| Formula | Space group | Case | experimental value | Functional | Remark | Result |
|---|---|---|---|---|---|---|
| SnSSe | P-3m1 | -1.6% biaxial strain in the (0001) plane | - | PBE+D3(BJ) | doubtful | static dielectric constant ε_0 17 |
| titanium dioxide | No. 225 | on the lattice of HfO2 | unstrained TiO2 (anatase, I41/amd): smallest direct gap = 3.98 eV (experiment quoted from earlier work) | GGA-PBEsol | - | theoretical E_g^dir 1.494 eV |
| Mn6SSe4Te | No. 156 | on the lattice of Zn6SSe4Te | - | GGA-PBEsol | - | net magnetic moment μ 2.3 μB per atom |
| YAlO3 | R32 | - | YAlO3 (Pnma): longitudinal speed of sound = 8.127 km/s (isotropic value from measured K); YAlO3 (perovskite structure, Pnma): transverse speed of sound = 4.57 km/s (polycrystal) | GGA-PBEsol | - | elastic constant C33 229.3 GPa; elastic constant C44 75.28 GPa; ν_VRH 0.313; aggregate compressional wave velocity V_P 7.707 km/s; polycrystalline transverse sound velocity 4.024 km/s; θ_D from the mean sound velocity 597.0 K |
| Ge3Si5 | No. 38 | -2.4% uniaxial strain along [010] | - | GGA-PBEsol | - | energy difference ΔE with respect to the unstrained lattice 5.833 meV atom⁻¹; uniaxial stress σ (positive in tension) -3.712 GPa |
| HZO | No. 115 | - | - | r²SCAN | - | volume 11 Å³ per atom |
| PdNb2S3Se3 | No. 8 | -0.8% uniaxial strain along [010] | - | vdW-DF2 | - | density of electronic states g(E) within roughly 0.2 eV on either side of the Fermi level 0.150 states/eV per atom; energy difference ΔE with respect to the unstrained lattice 0.612 meV atom⁻¹; uniaxial stress σ (positive in tension) -1.013 GPa |
| WMoS4 | No. 187 | +2% biaxial strain in the (0001) plane | - | PBE+D3(BJ) | - | unit-cell edge length a 3.214 Å; unit-cell edge length c 12.02 Å; crystal density 6.300 g cm⁻³; mean nearest-neighbour distance 2.417 Å; shortest W nearest-neighbour distance 2.420 Å; longest center-to-vertex distance in the W coordination polyhedron 2.420 Å |